First-principles data

MACE-MPA-0 (machine-learned potential) predicts that CuAlSn$_{2}$O$_{6}$ (R3) has a heat of formation of -1.78 eV per atom.
SevenNet-l3i5 (machine-learned potential) predicts that Sr$_{2}$TiRuO$_{6}$ (I4/m) has a heat of formation of -2.47 eV per atom.
GGA-PBE predicts that rock-salt ZnO has an arithmetic mean of the Voigt and Reuss shear moduli of 61.70 GPa, an elastic stiffness c44 of 81.51 GPa and a v$_{t}$ (polycrystal) of 3.053 km s⁻¹. Experiment gives ZnO (P63mc) a shear modulus of 47 GPa and a transverse speed of sound of 2.73 km/s (303 K).
r2SCAN meta-GGA gives TiSiN$_{2}$O (Cc) a heat of formation of -1.93 eV per atom.
PBE+U predicts that Ag$_{2}$MnGe$_{2}$O$_{6}$ (Fdd2) has a cell volume per atom of 15.8 Å³ per atom.
revTPSS gives CdNiSeTe (R3m) a calculated E$_{gap}$ of 0.00 eV.
PET-OMat-S (machine-learned potential) gives ZrMnCu$_{2}$ (P4mm) a cell volume per atom of 15.2 Å³ per atom.
GGA-PBE gives murdochite-type Ni$_{6}$MnO$_{8}$ (remark: not the ground state) a cell volume per atom of 9.9 Å³ per atom. Experiment gives it a volume of 9.60 Å³/atom (diffraction).
DFT-LDA gives LiSbTe$_{2}$ (R-3m) an average electron effective mass of 0.14 m_0.
PET-OMat-S+D3(BJ) (machine-learned potential) gives a 2D form of SnPtS$_{4}$ (in-plane ε$_{xx}$ = ε$_{yy}$ = -1%) an energy difference ΔE with respect to the unstrained lattice of 2.369 meV atom⁻¹ and a mean in-plane 2D stress (positive = tensile) of -1.038 N/m.
PET-MAD-S 1.6 (machine-learned potential) gives Cd$_{3}$BiAs (Cmme) (remark: doubtful: it relaxed to a cell whose proportions differ from the given one's by over 8%) a cell volume per atom of 28.8 Å³ per atom.
HSE06@PBE gives MgZnSi$_{2}$N$_{4}$ (P2$_{1}$) (under biaxial strain of +1.5% in the (001) plane) a calculated E$_{gap}$ of 5.01 eV.